rutile SnO2 (P42/mnm): calculated and measured properties

### Lattice thermal conductivity at 300 K
| source | value | notes |
|---|---|---|
| PET-OMat-S (machine-learned potential) | 34.67 W/(m K) | calculated |
| Boltzmann equation in PBEsol | 38.27 W/(m K) | calculated |
| Slack's formula on r2SCAN's elastic constants | 18.2 W/(m K) | calculated |
| PBEsol | 37.43 W/(m K) | calculated |
| Boltzmann equation in the hybrid HSE06 | 46.8 W/(m K) | calculated |
| PET-OMAD-S (machine-learned potential) | 36.58 W/(m K) | calculated |
| Boltzmann equation in the hybrid HSE06, by the Boltzmann equation in HSE06 | 46.87 W/(m K) | calculated |
| Boltzmann equation in PET-MAD, on a structure that the potential relaxed and DFT didn't, by the Boltzmann equation in a learned potential | 44.91 W/(m K) | calculated |
| PET-MAD-S 1.6+D3(BJ) (machine-learned potential) | 42.47 W/(m K) | calculated |
| r²SCAN | 45.17 W/(m K) | calculated |
| PET-MAD-S 1.6 (machine-learned potential) | 42.94 W/(m K) | calculated |
| PET-OMat-S+D3(BJ) (machine-learned potential) | 38.01 W/(m K) | calculated |
| Boltzmann equation in r2SCAN | 46.11 W/(m K) | calculated |
| Boltzmann equation in r2SCAN+rVV10 | 46.56 W/(m K) | calculated |
| experiment | 0.311 W/(cm K), or 31.1 W/(m K) | thermal conductivity, ceramic, 315 K, 98 wt% SnO2, bulk density 6.5 g/cm3 |

### C13
| source | value | notes |
|---|---|---|
| HSE06 | 154.3 GPa | calculated |
| PET-MAD-S 1.6 (machine-learned potential) | 146.6 GPa | calculated |
| vdW-DF-cx | 141 GPa | calculated |
| PBE0 | 157 GPa | calculated |
| LDA | 154.8 GPa | calculated |
| PBEsol | 142.8 GPa | calculated |
| MACE-MPA-0 (machine-learned potential) | 130.1 GPa | calculated |
| HSEsol | 166 GPa | calculated |
| r2SCANh | 160 GPa | calculated |
| rev-vdW-DF2 | 134 GPa | calculated |
| revPBE | 120 GPa | calculated |
| r2SCAN+D3(BJ)-ATM | 154.7 GPa | calculated |
| PBE | 127.3 GPa | calculated |
| r²SCAN | 151.9 GPa | calculated |
| experiment | 155.5 GPa | cassiterite (rutile structure), 298 K |
| experiment | 156 GPa | single crystal, ultrasonic pulse superposition |

### C12
| source | value | notes |
|---|---|---|
| rev-vdW-DF2 | 156 GPa | calculated |
| HSE06 | 173.3 GPa | calculated |
| LDA | 180.1 GPa | calculated |
| r²SCAN | 174.9 GPa | calculated |
| PBE0 | 176 GPa | calculated |
| PET-OMAD-S+D3(BJ) (machine-learned potential) | 226.5 GPa | calculated |
| optB86b-vdW | 159 GPa | calculated |
| B3LYP | 155 GPa | calculated |
| PBE | 139.8 GPa | calculated |
| rigid-ion Morse (force field) | 188 GPa | calculated |
| LAK | 164 GPa | calculated |
| PBE+D3 | 154 GPa | calculated |
| AM05 | 153.7 GPa | calculated |
| PET-OMAD-S (machine-learned potential) | 178.6 GPa | calculated |
| experiment | 177.2 GPa | single crystal |
| experiment | 177 GPa | single crystal, ultrasonic pulse superposition |

### Debye temperature
| source | value | notes |
|---|---|---|
| r²SCAN | 547 K | calculated |
| B3LYP | 544 K | calculated |
| PBEsol | 517.6 K | calculated |
| vdW-DF-cx | 501 K | calculated |
| r2SCAN0 | 574 K | calculated |
| BEEF-vdW | 495 K | calculated |
| optB88-vdW | 497 K | calculated |
| LDA | 515 K | calculated |
| PBE0 | 554 K | calculated |
| SG4 | 516.6 K | calculated |
| PBE+D3 | 498 K | calculated |
| HSE06 | 552 K | calculated |
| PBE | 508.6 K | calculated |
| LAK | 539 K | calculated |
| experiment | 554.8 K | rutile, 298 K, from elastic constants, Hill average of measured single-crystal constants |
| experiment | 570 K | - |

### C11
| source | value | notes |
|---|---|---|
| rev-vdW-DF2 | 221 GPa | calculated |
| PBE0 | 260 GPa | calculated |
| PBEsol | 228.7 GPa | calculated |
| LDA | 246.8 GPa | calculated |
| WC | 203.8 GPa | calculated |
| r²SCAN | 255.2 GPa | calculated |
| PBE | 208.9 GPa | calculated |
| rVV10 | 207 GPa | calculated |
| PET-OMat-S (machine-learned potential) | -73.22 GPa | calculated |
| r2SCAN+D4 | 258 GPa | calculated |
| r2SCAN0 | 286 GPa | calculated |
| RPBE | 194 GPa | calculated |
| vdW-DF3-opt2 | 224 GPa | calculated |
| HSE06 | 257.4 GPa | calculated |
| experiment | 261.7 GPa | cassiterite (rutile structure), 298 K |
| experiment | 262 GPa | single crystal, ultrasonic pulse superposition |

### Electron mobility at 300 K
| source | value | notes |
|---|---|---|
| PBEsol on HSE06 bands with spin–orbit coupling | 346.9 cm²/(V s) | calculated |
| experiment | 250 cm²/(V s) | n-type |